DFT results

Crystal & Symmetry & System & experiment & Method & Remark & Result \\
\hline
LaNi6Si4 & P-6m2 & In substituting for Si (9-fold site), 1 in 12 & - & DFT-r2SCAN & - & ΔE_sub 1.83 eV \\
monoclinic Na2ScCrO4 & P2/m & - & - & EV93 & - & largest atomic spin magnetic moment 2.831 μ_B \\
tetragonal HoNi2Ge2(100) slab & I4/mmm & 4.0 Å film & - & DFT-PBEsol & not the ground state & work function φ 4.21 eV \\
Ca2Cu4GaSi3 & P-4m2 & neutral Cu vacancy (site 3 of 3), 30-atom cell & - & vdW-DF-cx & - & density of states N(E) averaged over approximately EF ± 0.4 eV 0.392 states/eV per atom \\
MgPb3S2SeTe & I4mm & - & - & DFT-PBEsol & - & hole effective mass (harmonic mean over directions) 0.193 m_e \\
orthorhombic BaEu2NiO5 & Immm & - & a = 3.802, b = 5.854, c = 11.512 Å (diffraction, on the paper's own axes) & DFT-PBEsol & - & unit-cell edge length a 3.761 angstrom; lattice constant b 5.780 angstrom; c 11.29 angstrom; density 7.849 g/cc; ⟨dNN⟩ 2.174 angstrom; min. internuclear distance 1.880 angstrom \\
cubic TaW(311) slab & Fd-3m & 3.9 Å film & - & DFT-HSE06 & doubtful: it includes the strain energy of another functional's geometry & surface energy per unit area 3.48 J/m2 \\
Au4Ag3Bi & Pmma & neutral Au-on-Ag antisite (site 1 of 3), 32-atom cell, from the pure elements & - & MACE-MPA-0 (machine-learned potential) & - & formation enthalpy 0.06 eV \\
Ti5Si3O & P63/mcm & Zr substituting for Ti (8-fold site), 3.33% Zr & - & DFT-r2SCAN & - & unit-cell edge length a 7.425 angstrom; c 5.149 angstrom; ⟨d⟩ from the doped site to its 8 NNs 2.655 angstrom; change in average atomic volume 1.010 % \\
G-phase Ti6Ni7Al16 & - & neutral Ni_Ti, 29-atom cell & - & DFT-r2SCAN & - & mean outward displacement of first-shell atoms from the defect site -0.026 angstrom; maximum atomic displacement in the host lattice 0.411 angstrom \\
orthorhombic Ga3Al2B3P8 & P222 & - & - & DFT (LDA) & doubtful: it includes the strain energy of another functional's geometry & formation enthalpy -0.26 eV atom⁻¹ \\
orthorhombic RhPd2Cu5 & Fmmm & Pt_Rh, 1 in 4 & - & DFT-r2SCAN & - & ΔE_sub -0.84 eV \\
orthorhombic Pb4SSe3 & Pmm2 & In_Pb (site 3 of 3), 6.25% In & - & r2SCAN+rVV10 & - & unit-cell edge length a 4.295 angstrom; lattice constant b 8.591 angstrom; c 6.074 angstrom; ⟨d⟩ from the doped site to its 6 NNs 2.965 angstrom; change in average atomic volume -1.062 % \\
tetragonal KNaAuAsO4 & I-4 & - & - & DFT (LDA) & doubtful: the cell and its end members may not have kept one structure & formation energy referenced to the I-42m phases of KNa2AsO4 and KAu2AsO4 9.147 meV/atom \\
Si3C2Ge & P-4m2 & - & - & DFT-HSE06 & - & density of states N(E) averaged over approximately EF ± 0.4 eV 0.126 states/eV per atom \\
rhombohedral MoAl5 & R-3c & Zn_Mo, 25% Zn & - & DFT-r2SCAN & - & unit-cell edge length a 4.902 angstrom; c 26.59 angstrom; ⟨d⟩ from the doped site to its 12 NNs 2.816 angstrom; change in average atomic volume 1.421 % \\
tetragonal Hf4NbC2N3(110) slab & I4mm & 6.8 Å film & - & DFT-HSE06 & doubtful: it includes the strain energy of another functional's geometry & surface energy per unit area 1.60 J/m2 \\
monoclinic La3Fe2Sn7 & P2/m & Y_La (next to 4 Fe and 10 Sn), 1 in 6 & - & DFT-PBEsol & - & unit-cell edge length a 4.602 angstrom; lattice constant b 4.592 angstrom; c 13.78 angstrom; ⟨d⟩ from the doped site to its 14 NNs 3.467 angstrom; change in average atomic volume -1.129 % \\
monoclinic CuAgHfP2 & Cm & - & - & PET-OMat-S (machine-learned potential) & - & atomic volume 17.3 Å³/atom \\
Y2LuAlN & P4/mmm & - & - & DFT-r2SCAN & - & atomic volume 21.0 Å³/atom \\
rhombohedral BaAu2Sn & R-3m & Cd_Au, 1 in 16 & - & MS-PBEl & - & density of states N(E) averaged over approximately EF ± 0.4 eV 0.434 states/eV per atom \\
tetragonal Au3Ag2 & I4/mmm & neutral Ag_i, 25-atom cell, Ag-rich & - & PET-OMat-S (machine-learned potential) & - & formation enthalpy 3.33 eV \\
rhombohedral KGdS2(11-20) slab & R-3m & 4.0 Å film & KGdS2 (R-3m): optical gap = 3.76 eV (at room temperature, from photoluminescence excitation spectra, on an Eu-doped single crystal) & DFT-HSE06 & - & theoretical bandgap energy 3.77 eV \\
hexagonal Bi2Ge3O9 & P63/m & Sc_Bi, 1 in 4 & - & DFT (LDA) & doubtful: it includes the strain energy of another functional's geometry & ΔE_sub -5.58 eV \\